| Compound | Symmetry | expt. | Functional | Average volume per atom [Å³ per atom] |
|---|---|---|---|---|
| Li5NBr2 | P4/mmm, #123 | - | r²SCAN+rVV10 | 19.8 |
| MnCo2F6 | Cm, #8 | - | r²SCAN+U | 12.4 |
| Al2RbF7 | P4/mmm, #123 | - | r²SCAN | 13.2 |
| BeClF | Cc, #9 | - | r²SCANh | 18.0 |
| AuPbF8 | C2/m, #12 | - | GGA-PBE | 17.3 |
| Ti5OsAs2 | I4/mcm | - | GGA-PBE | 16.2 |
| Rh3RuMn2Ge2 | P4/nmm, #129 | - | r²SCAN | 13.6 |
| ZnKAs | P-6m2, #187 | ZnKAs (P63/mmc): volume = 26.43 Å³/atom (diffraction) | r²SCAN | 26.4 |
| BaCsPoF | P4/nmm, #129 | - | r²SCAN | 35.9 |
| NaVSi2O6 | C2/c | volume = 10.67 Å³/atom (296 K, diffraction) | r²SCAN+rVV10 | 10.6 |
| CsCu2IBr2 | Cmcm | - | r²SCAN+rVV10 | 29.9 |
| Pa2AsSe | R-3m | - | r²SCAN | 23.9 |
| RhNaSe2 | R-3m, #166 | - | r²SCAN | 20.4 |
| Cr2SiO4 | C2/c | Cr2SiO4 (Fddd): volume = 10.89 Å³/atom (diffraction) | r²SCAN+U | 11.3 |
| HgPtCs2 | Fm-3m, #225 | - | GGA-PBE | 39.4 |
| CdPdLu | P-62m, #189 | - | r²SCAN | 20.6 |
| Ni4Na3O8 | P1, #1 | - | PBE+U | 10.9 |
| VMg2BiO6 | Cmcm, #63 | - | r²SCAN | 13.3 |
| TiMnO4 | C2/m, #12 | - | r²SCAN+U | 12.1 |
| SnRh3 | P63/mmc, #194 | - | GGA-PBE | 15.5 |
| YbCaH4 | P21/m, #11 | - | r²SCAN | 11.4 |
| MnLaGe3 | P63/mmc, #194 | - | GGA-PBE | 19.3 |
| GaCa3P3 | Pnma, #62 | - | r²SCAN+rVV10 | 22.5 |
| MnCaCs2F6 | P4/mmm, #123 | - | r²SCAN+U | 17.4 |